Calculated properties

crystal; symmetry; case; theory; mean atomic volume [A^3/atom]; observed
hexagonal CrSi2; -; at 4.5 GPa; TPSS; 11.4; CrSi2 (P6422) at ambient pressure: volume 12.02 Å³/atom (diffraction)
TaCl2I2; Immm; -; rev-vdW-DF2; 29.9; -
Co2NiSi6; P-3m1; -; DFT-PBEsol; 12.7; -
Na2LiSc3S6; P2/m; -; RPBE; 19.3; -
MgZnO2; Cm; -; DFT (LDA); 11.5; -
Co3Pt2Ni3; Pm; +1.5% uniaxial strain along [010]; SevenNet-0 (machine-learned potential); 12.4; -
VPtSi; F-43m; -; WC; 16.0; -
AgNiAsBr; R3m; at 3 GPa; MACE-MPA-0 (machine-learned potential); 19.7; -
LaScF6; P2/m; -; PET-MAD-S 1.6 (machine-learned potential); 14.8; -
NiO2; Fd-3m; -; DFT-PBE; 10.6; -
In2AlAs3; Imm2; -; DFT-PBEsol; 26.3; -
MgGeN2; R3m; -; MACE-MPA-0 (machine-learned potential); 12.5; -
Ta3NbCo8; P3m1; -; PET-OMat-S (machine-learned potential); 12.6; -
TiNbCu2; P4mm; -; DFT-PBEsol; 14.3; -
HfRhGe; P-62m; +1% uniaxial strain along [0001]; MACE-MPA-0 (machine-learned potential); 16.7; -
ordered Al0.5Ga0.5P; R3m; -; RPBE; 21.5; -